Calculated properties

Task: estimate the r2SCAN meta-GGA result for TaNb5S6 [P-31m] (ε_biax = +1% in the (0001) plane) (remark: without LO-TO splitting).
Answer: maximum zone-center phonon frequency (no LO-TO splitting) 372 1/cm

Q: What does rVV10 give for beta-KrF2 [P42/mnm] (remark: without LO-TO splitting)?
A: The maximum zone-center phonon frequency (no LO-TO splitting) is 495 1/cm.

Task: estimate the DFT (PBEsol) result for barium yttrium oxide [Fd-3m] (remark: without LO-TO splitting).
Answer: maximum zone-center phonon frequency (no LO-TO splitting) 557 1/cm

Task: estimate the GFN1-xTB (tight binding) result for SnBi2Te4 [R-3m] (remark: without LO-TO splitting).
Answer: maximum zone-center phonon frequency (no LO-TO splitting) 201 1/cm
Experimentally, SnBi2Te4 (R-3m) has a highest zone-centre phonon of 131 cm⁻¹ (single crystal, Raman at 514 nm).

Task: estimate the DFT (PBEsol) result for MgPbBeSnTe4 [P2/m] (remark: without LO-TO splitting).
Answer: maximum zone-center phonon frequency (no LO-TO splitting) 224 1/cm

Task: estimate the r2SCAN meta-GGA result for rock-salt GaTe [Fm-3m] (-3% uniaxial strain along [111]) (remark: without LO-TO splitting).
Answer: maximum zone-center phonon frequency (no LO-TO splitting) 85 1/cm
Experiment gives unstrained GaTe (monoclinic layered, C2/m) a highest zone-centre phonon of 280 cm⁻¹ (300 K, Raman spectroscopy).

Q: What does DFT (PBEsol) give for HfScCoNi [Amm2] (remark: without LO-TO splitting)?
A: The maximum zone-center phonon frequency (no LO-TO splitting) is 251 1/cm.

Q: What does Stillinger-Weber (force field) give for ordered Cd0.25Hg0.75Te [R3m] (at 0.5 GPa) (remark: without LO-TO splitting)?
A: The maximum zone-center phonon frequency (no LO-TO splitting) is 200 1/cm.

Task: estimate the Stillinger-Weber (force field) result for cadmium(II) selenide [R3m] (uniaxially strained by -2% along [1-100]) (remark: without LO-TO splitting).
Answer: maximum zone-center phonon frequency (no LO-TO splitting) 262 1/cm

Q: What does rVV10 give for zirconium triselenide [P21/m] ([010] axis strained by +2%, remaining dimensions unchanged) (remark: without LO-TO splitting)?
A: The maximum zone-center phonon frequency (no LO-TO splitting) is 273 1/cm.
Measurements on unstrained ZrSe3 (P21/m) find a highest zone-centre phonon of 302 cm⁻¹ (298 K, Ag mode, Raman).

Task: estimate the HSE06 hybrid DFT result for NaAgGa2Te4 [I-4] (-2.25% (001) biaxial strain, out-of-plane dimension fixed) (remark: without LO-TO splitting).
Answer: maximum zone-center phonon frequency (no LO-TO splitting) 218 1/cm

Q: What does MACE-MPA-0 (machine-learned potential) give for Pd5SiAs [P4/mmm] (remark: without LO-TO splitting)?
A: The maximum zone-center phonon frequency (no LO-TO splitting) is 250 1/cm.

Task: estimate the DFT (PBEsol) result for Ca2PdCuAl4 [Amm2] (remark: without LO-TO splitting).
Answer: maximum zone-center phonon frequency (no LO-TO splitting) 329 1/cm

Task: estimate the r2SCAN meta-GGA result for ZnScInSSe3 [P1] (remark: without LO-TO splitting).
Answer: maximum zone-center phonon frequency (no LO-TO splitting) 341 1/cm

Task: estimate the HSE06 hybrid DFT result for orthorhombic WSnO4 (ε_biax = +0.75% in the (100) plane) (remark: doubtful: the cell may not be fully relaxed; without LO-TO splitting).
Answer: maximum zone-center phonon frequency (no LO-TO splitting) 999 1/cm
Measurements on unstrained WSnO4 (Pnna) find a highest zone-centre phonon of 778 cm⁻¹ (powder, micro-Raman spectroscopy).

Task: estimate the SevenNet-0 (machine-learned potential) result for SrSWO6 [P3] (remark: without LO-TO splitting).
Answer: maximum zone-center phonon frequency (no LO-TO splitting) 921 1/cm

Task: estimate the DFT (PBEsol) result for Tl2YbCl4 [I4/mmm] (using the Cs2YbCl4 cell parameters) (remark: without LO-TO splitting).
Answer: maximum zone-center phonon frequency (no LO-TO splitting) 243 1/cm

Q: What does DFT (PBEsol) give for MgGeAs2 [Pna21] (remark: without LO-TO splitting)?
A: The maximum zone-center phonon frequency (no LO-TO splitting) is 289 1/cm.

Q: What does r2SCAN meta-GGA give for hexagonal Gd2O3 [P-3m1] (-2.4% biaxial strain in the (10-10) plane) (remark: without LO-TO splitting)?
A: The maximum zone-center phonon frequency (no LO-TO splitting) is 489 1/cm.
As measured, unstrained Gd2O3 (Ia-3) has a highest zone-centre phonon of 569 cm⁻¹ (powder, Raman).

Task: estimate the PET-MAD-S 1.6 (machine-learned potential) result for HgZn3S3Te [P3m1] (remark: without LO-TO splitting).
Answer: maximum zone-center phonon frequency (no LO-TO splitting) 320 1/cm

Q: What does DFT-LDA give for magnesium dibromide [R-3m] (remark: without LO-TO splitting)?
A: The maximum zone-center phonon frequency (no LO-TO splitting) is 314 1/cm.

Q: What does BEEF-vdW give for TiNbMoCu [F-43m] (remark: without LO-TO splitting)?
A: The maximum zone-center phonon frequency (no LO-TO splitting) is 231 1/cm.

Q: What does PET-OMat-S (machine-learned potential) give for CdSc3N [Pm-3m] (using the MgSc3N cell parameters) (remark: without LO-TO splitting)?
A: The maximum zone-center phonon frequency (no LO-TO splitting) is 391 1/cm.

Q: What does DFT (PBEsol) give for ordered NiAl0.5Ga0.5 [P4/mmm] (remark: without LO-TO splitting)?
A: The maximum zone-center phonon frequency (no LO-TO splitting) is 326 1/cm.